DFT results

## cubic PtAl in No. 221, constrained to the NiAl lattice
PET-OMat-S (machine-learned potential) results
modulus of rigidity (Hill average): 56.97 GPa
Young's modulus (Voigt–Reuss–Hill average): 163.9 GPa
elastic stiffness constant C11: 445.2 GPa
elastic stiffness constant C12: 439.6 GPa
elastic stiffness constant C44: 176.7 GPa
Poisson's ratio (Hill): 0.438

## monoclinic Mo3CrN4 in No. 12, +1.5% uniaxial deformation along [0001]
DFT-PBEsol results
lattice parameter along the a axis: 4.839 Å
lattice parameter b: 2.790 Å
unit-cell edge length c: 11.16 Å
crystal density: 8.729 g cm⁻³
mean nearest-neighbour distance: 2.115 Å
minimum first-shell distance around Mo: 2.160 Å

## orthorhombic Hg2ZnTe3 in No. 44, +3% uniaxial deformation along [010]
DFT-PBE results
lattice parameter along the a axis: 4.594 Å
lattice parameter b: 14.17 Å
unit-cell edge length c: 6.380 Å
crystal density: 6.790 g cm⁻³
mean nearest-neighbour distance: 2.760 Å
minimum first-shell distance around Te: 2.698 Å

## rhombohedral NiTiCl6 in No. 146, (0001) biaxial strain, ε_∥ = +3%, ε_⊥ = 0
revPBE results
highest spin magnetic moment among all atomic sites: 1.439 Bohr magnetons

## trigonal WMoS3Se in No. 156, (0001) in-plane biaxial strain of +0.8%
GFN1-xTB (tight binding) results
remark: doubtful: it relaxed to a cell whose proportions differ from the given one's by over 8%
strain energy E_s: 1.416 meV per atom
average of the two in-plane principal stresses (tension taken as positive): 1.583 GPa

## antifluorite Mg2Sn in Fm-3m, at 0.5 GPa
DFT-PBE results
cell volume per atom: 26.1 Å³/atom
measured: Mg2Sn (Fm-3m) at ambient pressure: volume = 25.73 Å³/atom (diffraction)

## GeC2O6 in C222
DFT-HSE06 results
calculated direct band gap: 6.084 eV

## Ca2Mg4PBi3 in Cm
DFT-PBE results
cell volume per atom: 28.3 Å³/atom